First-principles data

crystal	space group	system	experimental value	method	volume [Å³/atom]
W₃GaC₂ (tungsten gallium carbide)	P6₃/mmc	-	-	PBEsol	12.2
TiTaCo intermetallic	Fmmm	under biaxial strain of +4.5% in the (010) plane	-	PET-MAD-S 1.6 (machine-learned potential)	15.5
Na₂AgAuS₂ (sodium silver gold sulfide)	P6̄m2	-	-	HSE06	20.9
NiVGe (nickel vanadium germanide)	I4/mmm	-	-	PBEsol	13.0
Sn3Pb4Si3	Imm2	-	-	PET-OMAD-S (machine-learned potential)	32.1
CdSn₄Se₅ (cadmium tin selenide)	I4/m	-	-	PBEsol	25.5
Sc₄Al₃N₇ (scandium aluminum nitride)	R3m	-	-	PBEsol	9.9
Cu₄Ge (copper germanide)	P4/nbm	-	-	r2SCAN+SOC	13.4
open-framework silicon (Si24)	-	-	Si (Fd-3m): volume = 20.02 Å³/atom (298 K, diffraction)	PET-OMat-S (machine-learned potential)	22.0
TlKIn2O2	Cm	at 2 GPa	-	r2SCAN	21.1
NbRu₅CuAl₅ intermetallic	I4̄m2	-	-	r2SCAN	13.7
V₂PdSi₂ (vanadium palladium silicide)	P4/mbm	under biaxial strain of -1.5% in the (001) plane	-	PET-OMat-S (machine-learned potential)	13.5